Calculated properties

According to LC-ωPBE, a neutral bromine vacancy (site 1 of 3) in Ag1 Br3 Pb1 (Pm) (periodic cell with 35 atoms) (remark: doubtful) has a calculated largest gap near EF of 5.791 eV. According to HSE06, tin on the indium site (site 1 of 3) in Al3 Ga1 In3 P7 (R3m) (1/9 substitution) has a calculated largest gap near EF of 1.680 eV and a calculated gap between the highest occupied and lowest unoccupied levels of 0.000 eV. At the GW (G0W0 from r2SCAN) level, neutral oxygen in an interstitial position in H6 K1 Ru1 Y1 (F4̄3m) (periodic cell with 36 atoms) shows a calculated largest gap near EF of 3.370 eV and a calculated gap between the highest occupied and lowest unoccupied levels of 3.370 eV. According to DD-r2SCANH, scheelite LuVO₄ has a calculated largest gap near EF of 4.826 eV and a calculated gap between the highest occupied and lowest unoccupied levels of 4.826 eV. In experiments on LuVO4 (I41/amd), the band gap is 3.76 eV (optical absorption). At the r2SCAN level, Ag1 Cs2 F6 Sc1 (Fm3̄m) shows a calculated largest gap near EF of 4.257 eV and a calculated gap between the highest occupied and lowest unoccupied levels of 4.257 eV. According to TPSSh, antimony on the yttrium site in 2H delafossite YCuO₂ (1/8 substitution) has a calculated largest gap near EF of 3.073 eV and a calculated gap between the highest occupied and lowest unoccupied levels of 3.073 eV. Experimentally, undoped YCuO2 (phase not stated) has an optical gap of 3.5 eV. According to optB88-vdW, sodium on the silicon site (site 2 of 3) in orthorhombic BaSi₂ (Pnma) (1/16 substitution) (remark: doubtful) has a calculated largest gap near EF of 0.223 eV. Experiment gives undoped BaSi2 (orthorhombic BaSi2 type, Pnma) a band gap of 1.3 eV (300 K, indirect). At the HSE06 level, indium on the gallium site in B2 Ba1 Ga2 O7 (Cmcm) (1/4 substitution) shows a calculated largest gap near EF of 5.497 eV and a calculated gap between the highest occupied and lowest unoccupied levels of 5.497 eV.